First-principles data

Ba3Ga2 (C2/c, monoclinic)
functional: r2SCAN meta-GGA
volume: 37 Å3/atom

Rh2MnGe (P4/mmm, tetragonal)
functional: r2SCAN meta-GGA
formation energy per atom: -0.5 eV atom⁻¹

LaAuSe (P4/nmm, tetragonal)
functional: r2SCAN+rVV10
mean net atomic charge of La from Bader analysis: 1.78 e
mean net atomic charge of Au from Bader analysis: -0.56 e
mean net atomic charge of Se from Bader analysis: -1.22 e

FeRh2 (Cm, monoclinic)
functional: r2SCAN meta-GGA
ρλ along the worst axis: 28.6 ×10⁻¹⁶ Ω m²

Ca3MgSc3Te8 (R-3m, rhombohedral)
functional: r2SCAN+rVV10
C11: 87.9 GPa
C12: 25.7 GPa
C13: 31.4 GPa
C33: 73.4 GPa
C44: 37.2 GPa
C14: -12.2 GPa

quasi-skutterudite Sr3Rh4Sn13 (Pm-3n, cubic)
functional: r2SCAN meta-GGA
CIELAB lightness L*: 80
CIE a*: -1
CIE b*: 2
colour coordinate C* (CIELAB): 3

Sr4Ag2Au5 (P2/m, monoclinic)
functional: r2SCAN meta-GGA
width of the photon-energy range with hyperbolic dispersion: 0.00 eV
⟨ε_2^inter⟩ (800–2500 nm): 21

C10H8N2O2 (Pc)
functional: HSE06 hybrid DFT
calculated band gap: 4.1 eV

CaGaAl (Pnma, orthorhombic)
functional: r2SCAN meta-GGA
mean atoms-in-molecules (AIM) basin volume for Ca: 14.6 Å³
mean atoms-in-molecules (AIM) basin volume for Ga: 32.1 Å³
mean atoms-in-molecules (AIM) basin volume for Al: 17.7 Å³

Li2AgBr3 (Imm2, orthorhombic)
functional: r2SCAN+rVV10
electron DOS effective mass: 0.39 m_0
effective DOS N_c (T = 300 K): 6.2e+18 per cm³
energy difference between the first and second conduction bands: 2.81 eV
effective hole mass: 2.3 m_0
m_dh*: 6.0 m_0
effective DOS N_v (T = 300 K): 3.7e+20 per cm³

Ag4Cl3F2 (C2/c, monoclinic)
functional: r2SCAN meta-GGA
intraband plasma frequency: 1.07 eV
rms Fermi velocity ⟨v_F²⟩^(1/2): 1.96 ×10⁵ m/s
interconnect figure of merit ρλ: 88.4 ×10⁻¹⁶ Ω m²
ħω_p,min: 0.48 eV
maximum plasma frequency: 1.60 eV
figure of merit ρλ along the optimal transport axis: 40.9 ×10⁻¹⁶ Ω m²

MnTiO3 (C2/m, monoclinic)
functional: r2SCAN+U
volume: 12 Å3/atom
experiment: MnTiO3 (R-3): volume = 10.89 Å³/atom (diffraction)

BaSr3Pb2 (Pmc2_1, orthorhombic)
functional: r2SCAN shifted to the HSE06 gap
real part of the refractive index for E ∥ a at 589 nm: 3.18
refractive index along the b axis at 589 nm: 3.71
refractive index along the c axis at 589 nm: 3.18

CaBiO3 (C2/m, monoclinic)
functional: r2SCAN meta-GGA
formation energy relative to the convex hull: 61 meV/atom
cohesive energy per atom: 4.53 eV atom⁻¹
crystallographic density D_x: 6.69 g/cm³
spin-orbit-corrected formation energy per atom: -1.857 eV atom⁻¹

Y5MgAg6 (Immm)
functional: r2SCAN meta-GGA
volume: 23 Å3/atom

C4H10Bi (P2_1/c, monoclinic)
functional: r2SCAN+rVV10
occupation n_1s per H atom: 0.7
centroid of the occupied H 1s PDOS (E_VBM = 0): -5.88 eV

FrZnCmTe3 (Cmcm, orthorhombic)
functional: r2SCAN+rVV10
spacing between the uppermost valence band and the next one of like spin: 0.00 eV

Mn3CoAs4 (P2/m, monoclinic)
functional: r2SCAN meta-GGA
ρλ along the worst axis: 18.8 ×10⁻¹⁶ Ω m²
spin polarization of the current: 88 %

MnRh12Ir3 (P4/mmm, tetragonal)
functional: r2SCAN meta-GGA
size of the spin moment per manganese atom with spin-orbit interaction included: 3.77 μ_B

SrZnIn (P-6m2, hexagonal)
functional: r2SCAN meta-GGA
magnitude of C_Q(Zn): 28.3 MHz
frequency of the uppermost Zn NQR line: 8.48 MHz
zz component of the In electric-field-gradient tensor in its principal axis system: 17.1 ×10²¹ V/m²
asymmetry parameter η of the In EFG tensor: 0.00
magnitude of C_Q(In): 319 MHz
frequency of the uppermost In NQR line: 53.2 MHz

Ruddlesden–Popper Cs2SnI4
functional: HSE06 hybrid DFT
calculated minimum direct energy gap: 1.17 eV
bandgap calculated with spin–orbit coupling (SOC): 0.94 eV
calculated SOC-corrected minimum direct gap: 0.94 eV

In2GaCl3 (P-1, triclinic)
functional: r2SCAN+rVV10
electron DOS effective mass: 0.69 m_0
effective DOS N_c (T = 300 K): 1.4e+19 per cm³
energy difference between the first and second conduction bands: 0.03 eV
effective hole mass: 0.40 m_0
m_dh*: 0.78 m_0
effective DOS N_v (T = 300 K): 1.7e+19 per cm³

Ru2Si (I4/mmm, tetragonal)
functional: r2SCAN meta-GGA
real part of the dielectric function at 633 nm: -3.4
imaginary part of the dielectric function at 633 nm: 30

YPtSi3 (P2/m)
functional: r2SCAN meta-GGA
reflectance at 450 nm: 46 %
reflectance at 550 nm: 46 %
reflectance at 633 nm: 47 %
reflectance at 650 nm: 47 %